Calculated properties

LiNiSb2 (P-3m1, No. 164)
functional: r2SCAN meta-GGA
electrical resistivity of a square nanowire 8 nm wide at room temperature (r2SCAN): 26.9 uOhm cm

Ba3LaSbSe3 (P4/mmm, No. 123)
functional: r2SCAN+rVV10
net magnetization: 0.00 μB per atom

Sc2RhH2 (I4/mmm, No. 139)
functional: r2SCAN+rVV10
volume: 11.9 Å³/atom

LuAlC (Cmcm, No. 63)
functional: phonons alone in r2SCAN, at 300 K
r2SCAN electron mean free path at room temperature: 23.3 nm

Sn2PoTe (P4/mmm, No. 123)
functional: r2SCAN meta-GGA
density: 7.12 g/cm³
E_compound − E_competing phases: 7 meV atom⁻¹
cohesive energy: 2.93 eV/atom
density of states at the Fermi energy: 0.01 per eV per atom

ThCr2Si2-type LaNi2As2
functional: r2SCAN meta-GGA
rms group velocity of electrons at the Fermi energy: 4.94 10⁵ m/s

CaMgHf2N4 (R-3m, No. 166)
functional: r2SCAN meta-GGA
net magnetization: 0.00 μB per atom

KCuS (Pnma, No. 62)
functional: an independent-particle absorption spectrum (r2SCAN+rVV10, shifted to HSE06's gap)
birefringence at 589 nm: 0.489
refractive index n (λ = 589 nm): 2.07
calculated offset of the absorption edge above Eg: 0.03 eV

CaBr2 (calcium bromide) (P-3m1, No. 164)
functional: r2SCAN+rVV10
volume: 32.1 Å³/atom
measured: CaBr2 (Pnnm): volume = 32.74 Å³/atom (diffraction)

K5InB6O12 (C2)
functional: r2SCAN meta-GGA
net magnetization: 0.00 μB per atom

Na2Ca5I12 (C2/m, No. 12)
functional: r2SCAN meta-GGA
E_form: -1.77 eV/atom

LiYSe2 (P3m1, No. 156)
functional: HSE06 hybrid DFT
calculated bandgap: 1.08 eV

CsScH3 (P63/mmc, No. 194)
functional: r2SCAN+rVV10
density: 2.92 g/cm³
E_compound − E_competing phases: 230 meV atom⁻¹
cohesive energy: 2.75 eV/atom
density of states at the Fermi energy: 0.26 per eV per atom

Ti4SnC3 (R-3m)
functional: PET-OMAD, harmonic, on a structure that the potential relaxed and DFT didn't
frequency of the softest zone-centre optic mode with a machine-learning interatomic potential (negative when imaginary): 76 cm^-1
MLIP highest zone-center phonon frequency without the non-analytical correction: 664 cm^-1
phonon ω_min over cell-doubling q (ML potential, < 0 if imaginary): 43 cm^-1
largest imaginary phonon frequency from a machine-learning potential (given as negative, 0 if none): 0 cm^-1
highest phonon frequency from a machine-learned interatomic potential: 680 cm^-1
average phonon frequency from a machine-learning interatomic potential: 374 cm^-1

Ca2NiRhH5 (P4/mmm)
functional: r2SCAN meta-GGA
electrical resistivity of a square nanowire 8 nm wide at room temperature (r2SCAN): 10.4 uOhm cm

Na2Sr2PbO5 (C2, No. 5)
functional: r2SCAN meta-GGA
net magnetization: 0.00 μB per atom